DFT results

| compound | symmetry | case | method | remark | result | experiment |
|---|---|---|---|---|---|---|
| siderite (FeCO3) | R-3c | - | r2SCAN, under hydrostatic pressure | - | bulk modulus B$_{0}$ 120 GPa | bulk modulus = 117 GPa |
| tetragonal TlS | I4/mcm, #140 | after r2SCAN+rVV10 structural relaxation | QSGW with the vertex | - | theoretical direct gap E$_{g}$^dir 2.02 eV | TlS (TlS II, α-NaFeO2 type, R-3m): optical gap = 1.0 eV (298 K, metastable high-pressure phase, measured at ambient pressure; approximate, ±0.1 eV, optical absorption) |
| Al$_{4}$BaSe$_{7}$ | Pc, #7 | - | revTPSS | - | volume 26.5 Å^3/atom | volume = 25.32 Å³/atom (93 K, diffraction) |
| inverse spinel In$_{2}$MgS$_{4}$ | Imma, #74 | - | r2SCAN0 | in the model cell's axes, which needn't be the real crystal's | single-crystal elastic constant C11 138 GPa; single-crystal elastic constant C12 40.5 GPa; single-crystal elastic constant C13 69.1 GPa; single-crystal elastic constant C33 104 GPa; single-crystal elastic constant C44 45.0 GPa; single-crystal elastic constant C66 17.7 GPa | - |